First-principles data

We ran HSE06@PBE on tetragonal MgNb2O6 (space group P-42_1m) and found that its computed band gap is 4.43 eV. In experiments on MgNb2O6 (Pbcn), the optical gap is 4.2 eV (single crystal, 15 K, optical absorption edge).

When a neutral C-site vacancy (VC) (next to 1 Nb, 1 Ta and 4 Ti) in tetragonal C3NbTaTi (space group I4mm) (30-atom cell, from the pure elements) is calculated with DFT-PBE (remark: doubtful: it includes the strain energy of another functional's geometry), the energy of formation is 0.53 eV.

We ran DFT (LDA) on a (100) film of Ge2Si4W3 (about 12 Å thick ({112} on the underlying tetragonal axes), with V for the outermost Si) and found that its DOS within ~0.2 eV of EF is 0.477 states/eV per atom.

We ran PW91 on a sheet of trigonal SSeW (space group P-3m1) (4 layers) and found that its CBM depth below vacuum is 4.23 eV.

When zinc-blende GaSb (space group F-43m) is calculated with WC, the computed energy of the lowest unoccupied state relative to the highest occupied state is 0.022 eV.

When a neutral Al vacancy (site 4 of 4) in GaAl4P4As (space group Cm) (30-atom cell, from the pure elements) is calculated with DFT-PBE, the energy of formation is 4.77 eV.

We ran GLLB-SC on phenacite-type Ge3N4 and found that its computed lowest direct bandgap is 3.416 eV.

We ran optB88-vdW on a sheet of monoclinic Mo2S3Se (space group P2_1/m) (2 layers) and found that its ionisation energy is 5.92 eV.

We ran DFT-r2SCAN on Ge replacing Al (GeAl) (site 2 of 2) in rhombohedral Al2B3N5 (space group R3m) (1 in 8) (remark: doubtful: the moment doesn't fit the electron count, so bands are partly filled on this k-mesh) and found that its net spin magnetic moment per cell is 0.625 Bohr magnetons and its largest single-site spin moment (m_max) is 0.054 Bohr magnetons.

We ran r2SCAN+rVV10 on monoclinic C3MoTa2 (space group C2/m) and found that its DOS within ~0.4 eV of EF is 0.384 states/eV per atom.

When the (010) face of orthorhombic AsPTa2 (space group Imm2) (6.8 Å film) is calculated with DFT-PBEsol, the DOS within ~0.2 eV of EF is 0.525 states/eV per atom.

We ran DFT-PBE on cubic Hg4SeTe3 (space group P-43m) and found that its E_form is -0.17 eV per atom.

We ran DFT (LDA) on the (111) face of fluorite-type CoSi2 (9.2 Å film) and found that its vacuum work function is 5.34 eV. Measurements on CoSi2 (Fm-3m) find a work function of 4.4 eV (approximate mid-value of reported values).

When B20 MnSi is calculated with DFT-PBEsol, the total magnetic moment per atom is 0.45 Bohr magnetons per atom. Experiment gives it a saturation moment per atom of 0.2 μB (below Curie temperature).

We ran DFT-PBE on a neutral C interstitial in NbC (space group F-43m) (32-atom cell) and found that its DOS within ~0.4 eV of EF is 0.435 states/eV per atom.

We ran PBE+D3(BJ) on P replacing Se (PSe) (site 1 of 3) in triclinic Ga2In2Se3Te (space group P1) (under +1% of biaxial strain in the (100) plane (on the ordered crystal's own axes), 1 in 12) and found that its substitution energy is 1.33 eV.

When Bi replacing Te (BiTe) (next to 2 Mo and 1 Re) in orthorhombic MoReS2Te2 (space group Imm2) (12.5% Bi) is calculated with DFT-r2SCAN (remark: doubtful: the average over energy may be far from the value at the Fermi level itself, and can even change the other way), the DOS within ~0.4 eV of EF is 0.322 states/eV per atom.

We ran PBE+D3(BJ) on a sheet of β-OPb (space group Pbcm) (1 layer) and found that its CBM depth below vacuum is 2.03 eV.

We ran optB88-vdW on neutral W on the Ti site (WTi) (site 1 of 2) in trigonal CN4Ti2W3 (space group P3m1) (40-atom cell) and found that its DOS within ~0.4 eV of EF is 0.319 states/eV per atom.

We ran revPBE on In2Ga4P3As3 (space group Cm) and found that its hole effective mass mh* harmonically averaged over directions is 0.150 m_0.

When a neutral Sb vacancy (site 1 of 2) in GeSb2S2Te2 (space group R3m) (28-atom cell) is calculated with PBE+rVV10L (remark: doubtful), the net spin magnetic moment per cell is 0.104 Bohr magnetons and the largest single-site spin moment (m_max) is 0.016 Bohr magnetons.

When the (110) face of InP (6.3 Å film) is calculated with DFT-PBE, the ionisation energy is 5.22 eV. Experiment gives it an ionisation energy of 5.77 eV (single crystal, (110) face, 1x1 surface).

We ran DFT-PBE on rhombohedral GaO3Y (space group R-3c) and found that its mass per unit volume is 6.038 g/cc, its average distance from each atom to its closest neighbor is 2.039 Å, its lattice parameter a is 5.492 Å, its c is 13.05 Å and its mean interatomic distance between gallium and its 6 nearest neighbouring atoms is 1.994 Å.

When the (11-20) face of hexagonal Hf2N2S (space group P6_3/mmc) (5.3 Å film) is calculated with revPBE, the CBM depth below vacuum is 4.54 eV.

We ran r2SCAN+rVV10 on a neutral Mo vacancy in 2H-MoTe2 (space group P63/mmc) (under +1% of biaxial strain in the (0001) plane, 24-atom cell, Mo-rich) (remark: doubtful: it includes the strain energy of another functional's geometry) and found that its energy of formation is 3.32 eV.

When the (11-20) surface of theta-TaN (space group P-6m2) (10.2 Å film) is calculated with PET-OMat-S (machine-learned potential), the surface energy γ is 2.58 J/m².

We ran DFT-PBEsol on a neutral B vacancy in SrAl2B2O7 (space group R32) (36-atom cell) and found that its mean radial shift ⟨Δr⟩ of the defect's first neighbours (negative if inward) is -0.105 Å and its max. displacement of host atoms is 0.436 Å.

We ran MACE-MPA-0 (machine-learned potential) on the (100) surface of FeSbAs (space group Pmn21) (6.0 Å film) and found that its surface energy γ is 1.09 J/m².

When the (100) face of monoclinic CN5Zr6 (space group C2/m) (9.8 Å film) is calculated with DFT-PBE, the computed band gap is 0.00 eV.

We ran PET-MAD-S 1.6 (machine-learned potential) on monoclinic Al4PSb3 (space group Cm) and found that its E_form is -0.33 eV per atom.

We ran Stillinger-Weber (force field) on orthorhombic Cd2SSe (space group Pmn2_1) and found that its cell volume per atom is 26.2 A^3/atom.

We ran DFT (LDA) on trigonal NiSn2Zn (space group P-3m1) (remark: without LO-TO splitting) and found that its highest phonon wavenumber at q = 0 (without LO–TO splitting) is 241 1/cm.